DFT results

a Cr4 Ni1 V5(110) slab (P4/mmm, #123) (thickness t = 8.2 Å) was studied in HSE06 hybrid DFT (remark: doubtful: it includes the strain energy of another functional's geometry), where its surface energy γ equals 3.06 J m-2. Within HSE06 hybrid DFT, the (311) face of platinum (Pt) (thickness t = 9.5 Å) is found to have a vacuum work function of 5.64 eV. Measurements on Pt (Fm-3m) find a work function of 5.65 eV (photoelectric effect and contact potential difference). Ge-site As (next to 2 Ge and 2 Si) in Ge1 Si2 (Fmmm, #69) (1/12 substitution) was studied in r2SCAN meta-GGA, where its calculated largest spacing between adjacent energy levels near the Fermi level equals 0.250 eV and its calculated gap between the highest occupied and lowest unoccupied levels equals 0.000 eV. Within DFT-LDA, an Ag1 Rb2 S4 Ta1(010) slab (Fddd, #70) (thickness t = 13.5 Å) (remark: doubtful: it includes the strain energy of another functional's geometry) is found to have a surface energy γ of 0.26 J m-2.